DFT results

We ran mBEEF on HfNb2WO10 [P4mm] and found that its calculated bandgap is 1.9 eV.

When 1T-PdSe2 [P-3m1, #164] (pressure: 4 GPa) is calculated with PBEsol+DMFT, the calculated bandgap is 0.0 eV. When PdSe2 (orthorhombic, Pbca) is measured, the band gap is 0.4 eV (polycrystal, thermal gap, p-type).

When Al7N2P4As [R3m] (on the lattice of Ga7N2P4As) is calculated with HSE, the calculated bandgap is 0.5 eV.

We ran evGW0@r2SCAN on La4O2Te3S [Cm, #8] and found that its calculated bandgap is 1.4 eV.

When Mg3ZnO4 [C2/m] (+1.6% biaxial strain in the (010) plane) is calculated with mTASK, the calculated bandgap is 5.2 eV.

We ran LC-ωPBE on CdMg3O4 [Cmmm, #65] and found that its calculated bandgap is 9.5 eV.

When paramontroseite VO2 [Pnma, #62] (sheared by +3.6% between the [001] and [100] axes) is calculated with TPSS, the calculated bandgap is 0.0 eV. When unstrained VO2 (monoclinic M1, P21/c) is measured, the band gap is 0.6 eV.

When 3R-InAgO2 is calculated with mBEEF, the calculated bandgap is 0.7 eV. Experimentally, InAgO2 (R-3m) has a band gap of 2.0 eV.

We ran HISS on PtB [Cmcm, #63] and found that its calculated bandgap is 0.0 eV.

We ran HSE on NiCo [Pm-3m, #221] and found that its calculated bandgap is 0.0 eV.

We ran LDA on Nb2TaN [C2/m, #12] and found that its calculated bandgap is 0.0 eV.

When Ti2Hf2AsSb [I4mm, #107] is calculated with optB86b-vdW, the calculated bandgap is 0.0 eV.